PET-MAD-S 1.6 (machine-learned potential) run on HfTiGe4 in Amm2, No. 38 finished: formation energy = -0.44 eV per atom
r2SCAN run on chalcopyrite MgSiAs2 finished: formation energy = -0.43 eV per atom
r²SCAN+rVV10 run on CoIr2Si2 in P-3m1, No. 164 finished: formation energy = -0.57 eV per atom
LDA run on AlNbO4 in Fd-3m, No. 227 (remark: doubtful: it includes the strain energy of another functional's geometry) finished: formation energy = -3.00 eV per atom
HSE06 run on Sr2Ag2Bi2Se3S3 in P-1, No. 2, m/n superlattice, m = 2, n = 2 finished: formation energy = -0.92 eV per atom
MACE-MPA-0 (machine-learned potential) run on ScGaNb2O8 in P-1, No. 2, m/n superlattice, m = 2, n = 2 finished: formation energy = -2.80 eV per atom
PBEsol run on Ti2GaGe in P63/mmc, No. 194 finished: formation energy = -0.33 eV per atom
SG4 run on Au3InBi2 in I4/mmm, No. 139 (remark: doubtful: it includes the strain energy of another functional's geometry) finished: formation energy = 0.01 eV per atom
r²SCAN+D3(BJ) run on Nb2S3 in P21/m, No. 11 (remark: doubtful: it includes the strain energy of another functional's geometry) finished: formation energy = -1.35 eV per atom
PBEsol run on PtMn2Ni2 in P4/n, No. 85, m/n superlattice, m = 2, n = 2 finished: formation energy = -0.06 eV per atom
PBEsol run on Ti2Co4CuRh in P4/mmm, No. 123, m/n superlattice, m = 2, n = 2 finished: formation energy = -0.32 eV per atom
r2SCAN run on Cu3In in I4/mmm, No. 139 finished: formation energy = 0.01 eV per atom
MACE-MPA-0 (machine-learned potential) run on 2H-ScCuO2 in P63/mmc finished: formation energy = -2.51 eV per atom
RPA@r²SCAN run on WO3 in P63 finished: formation energy = -2.10 eV per atom [experiment: WO3 (yellow, P21/c): formation enthalpy = -840 kJ/mol, or -2.18 eV/atom (298 K)]
r2SCAN run on Pt2In3 in P-3m1, No. 164 finished: formation energy = -0.59 eV per atom
PBEsol run on CaLaTeSe in P4mm, No. 99, m/n superlattice, m = 4, n = 4 finished: formation energy = -1.77 eV per atom
PET-OMat-S (machine-learned potential) run on MgZnSbN3 in Cm, 1 + 1 superlattice finished: formation energy = -0.16 eV per atom
r2SCAN run on CsKRbAu3As2 in R-3m, No. 166, m/n superlattice, m = 2, n = 2 finished: formation energy = -0.61 eV per atom
BEEF-vdW run on Zn2SiGeP4 in Pm, No. 6, m/n superlattice, m = 1, n = 1 (remark: doubtful: it includes the strain energy of another functional's geometry) finished: formation energy = -0.16 eV per atom
r2SCAN run on cubic CaGeO3 perovskite finished: formation energy = -2.42 eV per atom [experiment: CaGeO3 (triclinic, P-1): formation enthalpy = -1285.3 kJ/mol, or -2.6642 eV/atom (298 K)]
r2SCAN run on scheelite-type BaWO4 finished: formation energy = -2.88 eV per atom [experiment: formation enthalpy = -1703 kJ/mol, or -2.942 eV/atom (298 K)]
r2SCAN run on Y4C2SeS in R3m, 1 + 1 superlattice finished: formation energy = -1.45 eV per atom
LAK run on Ti2Pd2SiGe in P21/m, 2 + 2 superlattice (remark: doubtful: it includes the strain energy of another functional's geometry) finished: formation energy = -0.66 eV per atom
LDA run on orthorhombic perovskite KNbO3 (remark: doubtful: it includes the strain energy of another functional's geometry) finished: formation energy = -2.93 eV per atom [experiment: formation enthalpy = -1336 kJ/mol (orthorhombic perovskite, powder, 298 K, oxide melt solution calorimetry with thermochemical cycle)]
N12 run on Pd2NiPtSi2 in P21/m, No. 11, m/n superlattice, m = 2, n = 2 finished: formation energy = -0.79 eV per atom
MACE-MPA-0 (machine-learned potential) run on TiMn2B in Cmcm finished: formation energy = -0.54 eV per atom
PBEsol run on HfZrCu2Ga2 in P-6m2, No. 187, m/n superlattice, m = 2, n = 2 finished: formation energy = -0.45 eV per atom
r2SCAN run on GdIr3C in Pm-3m, No. 221 (remark: doubtful: it includes the strain energy of another functional's geometry) finished: formation energy = -0.21 eV per atom
HSE06 run on MgSnPAs in Cc finished: formation energy = -0.39 eV per atom
r2SCAN run on CsRb3Pt2Bi2Sb2 in Amm2, No. 38, m/n superlattice, m = 1, n = 1 finished: formation energy = -0.53 eV per atom
PBEsol run on CsMnBr3 in P63/mmc, No. 194 (remark: not the ground state) finished: formation energy = -1.34 eV per atom
r²SCAN-L run on NbMoS4 in R-3m, No. 166, m/n superlattice, m = 2, n = 2 (remark: doubtful: it includes the strain energy of another functional's geometry) finished: formation energy = -0.92 eV per atom